Calculated properties

With DD-RSH-CAM, we obtain for NaYOsH6 in F-43m a calculated smallest direct gap of 5.052 eV.
Calculations on Ca2AsH in P-3m1 with DFT (LDA) yield a calculated smallest direct gap of 0.638 eV.
Calculations on Al2BP3 in P3m1 (+3% uniaxial strain along [0001], other dimensions held) with DFT (PBEsol) yield a calculated smallest direct gap of 1.198 eV.
Calculations on W2Se3Te in P3m1 ((0001) in-plane biaxial strain of +1.5%) with r²SCAN+rVV10 yield a calculated smallest direct gap of 0.975 eV.
Calculations on SiCN2 in Pmn21 (+3% biaxial strain in the (001) plane, other dimensions held) with DFT (r2SCAN) yield a calculated smallest direct gap of 2.158 eV.
With hybrid DFT (HSE06), we obtain for RbTaF6 in Fm-3m a calculated smallest direct gap of 8.810 eV.
Calculations on CuInSnTe3Se in P1 with r²SCAN+SOC yield a calculated smallest direct gap of 0.430 eV.
With r²SCAN+rVV10, we obtain for cubic double perovskite Sr2AlNbO6 a calculated smallest direct gap of 3.498 eV.
With Hartree-Fock, we obtain for thiogallate-type CdAl2Se4 (at the lattice parameters of MgAl2Se4) a calculated smallest direct gap of 9.201 eV. As measured, unstrained CdAl2Se4 (I-4) has a band gap of 3.08 eV (13 K, optical energy gap).
With DFT (r2SCAN), we obtain for Cd2STe in Pmn2_1 (at a pressure of 2 GPa) a calculated smallest direct gap of 0.922 eV.
Calculations on Rb2HfBr4I2 in C2/m (-2.4% uniaxial strain parallel to [010]) with hybrid DFT (HSE06) yield a calculated smallest direct gap of 3.876 eV.
With HISS, we obtain for CsScS2 in P6_3/mmc (under uniaxial strain of -4.5% in the [1-100] direction, other dimensions fixed) a calculated smallest direct gap of 3.837 eV, an energy relative to the unstrained cell of 16.36 meV/atom and a uniaxial stress, positive in tension of -4.693 GPa.